We ran SCAN+rVV10 on Al1 La1 Pt1 Si2 [I4mm] and found that its mean atomic volume is 19 Å³/atom. We ran MACE-MPA-0 (machine-learned potential) on Pb2 Sn1 Te4 Zn1 [Pm] and found that its mean atomic volume is 40 Å³/atom. We ran BLYP on Al1 Nb1 [P4/nmm] and found that its mean atomic volume is 18 Å³/atom. We ran r2SCAN+rVV10+SOC on In2Ga4Te3SSe2 [Cm] and found that its mean atomic volume is 29 Å³/atom. We ran PET-OMAD-S (machine-learned potential) on Pd2 Sc1 Zn2 [P-3m1] and found that its mean atomic volume is 17 Å³/atom. When Cs1 H6 In1 Ru1 [P312] is calculated with LDA, the mean atomic volume is 14 Å³/atom. We ran TM on Ag2 Ca1 S2 Se2 Si1 [C2] and found that its mean atomic volume is 22 Å³/atom. When Heusler YCu2In is calculated with MS-PBEl, the mean atomic volume is 18 Å³/atom. When it is measured, the volume is 17.98 Å³/atom (diffraction). We ran MACE-MPA-0 (machine-learned potential) on Au3 B1 Ca1 [P-6m2] and found that its mean atomic volume is 18 Å³/atom. When As2 Ga1 In3 N2 [P3m1] is calculated with PET-MAD-S 1.6 (machine-learned potential), the mean atomic volume is 20 Å³/atom. We ran HSE on Pb1 Ta2 [I4/mmm] (biaxially strained by -3.6% in the (110) plane) and found that its mean atomic volume is 19 Å³/atom. When C2H6Zn [P21/c] (at 1 GPa) is calculated with HSE06+D3, the mean atomic volume is 9 Å³/atom. When InAl4P5 [R3m] is calculated with PET-OMAD-S (machine-learned potential), the mean atomic volume is 21 Å³/atom. When LaGeN2F [Cmcm] (-1.6% uniaxial strain along [100]) is calculated with GGA-PBEsol, the mean atomic volume is 15 Å³/atom. When Al2 Cu1 Ni1 Pt2 Ti2 [P-4m2] (at 5 gigapascals) is calculated with GGA-PBEsol, the mean atomic volume is 14 Å³/atom. We ran MACE-MPA-0 (machine-learned potential) on Au2ZnSiSe4 [I-4] and found that its mean atomic volume is 25 Å³/atom. When Ga2 Mg1 Se4 [Fd-3m] is calculated with GGA-PBEsol, the mean atomic volume is 23 Å³/atom. We ran GGA-PBEsol on Cd1 In1 Sr1 [Imm2] and found that its mean atomic volume is 28 Å³/atom. We ran rigid-ion Morse (force field) on MgAl2SnO6 [R3] (+0.5% biaxial strain in the (0001) plane) and found that its mean atomic volume is 10 Å³/atom. We ran GGA-PBEsol on B6 Ta2 Ti1 [P6/mmm] and found that its mean atomic volume is 9 Å³/atom. We ran MACE-MPA-0 (machine-learned potential) on Hf1 O8 Ti1 Zr2 [Pm] and found that its mean atomic volume is 21 Å³/atom. When Al4 Cu1 [R-3m] is calculated with r2SCAN+SOC, the mean atomic volume is 15 Å³/atom. We ran OFR2 on Ag1 In1 Mg1 Si1 [Cm] and found that its mean atomic volume is 20 Å³/atom. We ran r²SCAN on Ga1 Ni2 Y1 [P63/mmc] and found that its mean atomic volume is 16 Å³/atom.